Formula	Symmetry	measured	Functional	Result
O8P2SrTi	#12	-	r2SCAN meta-GGA	lowest optical phonon frequency at Γ (imaginary shown as negative) 30.52 1/cm; direction-averaged optical dielectric constant 3.342; orientationally averaged refractive index in the long-wavelength limit 1.828
AuBaSn	#194	-	HSE06 hybrid DFT	ΔHf -0.70 eV/atom
cristobalite-type aluminium phosphate	#82	AlPO4 (phase not stated): optical gap = 8.1 eV	OFR2	calculated band-gap energy 5.83 eV
Pb6Se5	C2/m	-	r2SCAN meta-GGA	ΔHf -0.52 eV/atom
GeSiTa2Ti2	#99	-	r2SCAN meta-GGA	ΔHf -0.54 eV/atom
Sr2In	I4/mmm	-	GGA-PBEsol	K0 20 GPa
AsCd2Cl	#122	-	PBEsol+D3	lowest optical phonon frequency at Γ (imaginary shown as negative) 12.79 1/cm
HP-bismuth(III) oxide	-	Bi2O3 (P-421c): volume = 16.88 Å³/atom (diffraction)	r2SCAN+rVV10+SOC	atomic volume 15.6 Å³/atom